First-principles data

[DFT-LDA] Mn2AuZn (space group P4/mmm), +2% uniaxial strain along [110]: theoretical bandgap = 0.00 eV
[revPBE+D3(BJ)] ordered Mg₀.₅Zn₀.₅In₂O₄ (space group No. 216), -3% biaxial strain in the (001) plane, other dimensions held: theoretical bandgap = 1.76 eV
[DFT (PBEsol)] Sr3SiSe (space group P3m1), at 4 GPa: theoretical bandgap = 0.40 eV
[PBE+D3(BJ)] B₈N₆PAs (space group No. 25), at 3 GPa: theoretical bandgap = 0.00 eV
[DFT (PBEsol)] lithium silver tantalum oxide (LiAgTa₂O₆) (space group No. 146), -1.5% biaxial strain in the (0001) plane, other dimensions held: theoretical bandgap = 2.14 eV
[DFT (PBE)] Cd₂MgS₂Se (space group No. 156), on the lattice of MgZn2S2Se: theoretical bandgap = 1.37 eV
[B3LYP] ordered In₀.₅Ga₀.₅Se₀.₅Te₀.₅ (space group No. 164) (remark: doubtful: the step to a band edge, which was taken from another method's bands, may not hold here): theoretical bandgap = 0.00 eV
[DFT (PBEsol)] FeCa₂TeO₆ (space group No. 225), on the lattice of Sr2FeTeO6: theoretical bandgap = 0.00 eV
[MS2] ordered Ga₀.₅In₀.₅ (space group No. 166): theoretical bandgap = 0.00 eV
[rVV10] BaSrZr2O6 (space group P4/mmm), +1.5% biaxial strain in the (001) plane: theoretical bandgap = 3.12 eV
[DFT (PBEsol)] C36 Laves phase Co₂Ta: theoretical bandgap = 0.00 eV
[PBE0@PBE] wurtzite ZnTe (space group P63mc): theoretical bandgap = 2.92 eV; vs experimental value: ZnTe (P63mc): band gap = 2.3 eV (nanostructure, micro-photoluminescence of single nanowires at room temperature)